DFT results

PBE predicts that MgZnHf2O6 in R3 has a CBM effective mass of 0.44 mₑ.
PBEsol predicts that CuBr in P63/mmc has a density of 5.691 g/cc, an avg. NN distance rNN of 2.355 angstrom, an a-axis lattice constant of 4.079 angstrom, a cell parameter along the c axis of 5.809 angstrom and a minimum pair distance r_min around Cu sites of 2.355 angstrom. Experiment gives CuBr (F-43m) a density of 5.05 g/cm³.
PBEsol gives MoFe2B4 in Immm (-0.5% uniaxial strain along [010]) a net magnetization of 0.20 μB/atom.
PBEsol predicts that LiFePO4 in I-4 (spins alternating (001) planes) has a largest single-site spin moment (m_max) of 3.456 μB and a ΔE relative to the FM-initialized calculation of -11.33 meV per Fe atom. Experiment gives LiFePO4 (olivine, Pnma) an ordered moment of 3.8 μB (for Fe, neutron diffraction).
PBE+D3(BJ) predicts that Mo2S2SeTe in P3m1 has a volume of 19.4 A^3/atom.
r²SCAN gives tetragonal SrC2 in I4/mmm a volume of 19.1 A^3/atom. Experiment gives it a volume of 19.09 Å³/atom (diffraction).
LAK predicts that PtPdNi2 in Cm (no spin) (remark: doubtful: it includes the strain energy of another functional's geometry) has an energy with respect to the ferromagnetically initialized state of 304.2 meV per Ni atom.
PBE0@PBE gives ZnO a theoretical smallest direct gap of 3.286 eV. Measurements on it find a band gap of 3.37 eV (wurtzite).
MACE-MPA-0 (machine-learned potential) predicts that wurtzite AlSb in P63mc (remark: without LO-TO splitting) has a highest optical phonon frequency at Γ of 278 cm⁻¹. In experiments on AlSb (F-43m), the highest zone-centre phonon is 319 cm⁻¹ (infrared reststrahlen reflectivity).
PBEsol gives W4Cr in R-3m a density of electronic states g(E) within roughly 0.2 eV on either side of the Fermi level of 0.548 states/eV per atom.
LDA gives VPtSi in F-43m (at 16 GPa) a theoretical band gap of 0.00 eV.
vdW-DF gives Ag2V3S6Te in P-62m (-1.2% uniaxial strain along [1-100]) a theoretical band gap of 0.00 eV.
rev-vdW-DF2 predicts that GaN in P-6m2 has a volume of 13.7 A^3/atom. When GaN (P63mc) is measured, the volume is 11.52 Å³/atom (diffraction).
PBE predicts that ZrN in Fm-3m (on the lattice of TiN) has a bulk modulus K of 617 GPa. In the lab, unstrained ZrN (cubic rocksalt, Fm-3m) shows a bulk modulus of 249 GPa.
PBE predicts that Mn2Ga2Ge in P-4c2 has a net magnetization of 0.77 μB/atom.
r²SCAN predicts that fluorite-type PtSn2 in Fm-3m has a density of electronic states g(E) within roughly 0.2 eV on either side of the Fermi level of 0.305 states/eV per atom, an average vF of 9.596 10⁵ m/s, a GH of 27.83 GPa, a VRH-averaged elastic modulus E of 76.82 GPa, a C11 of 150.9 GPa and a C12 of 84.60 GPa.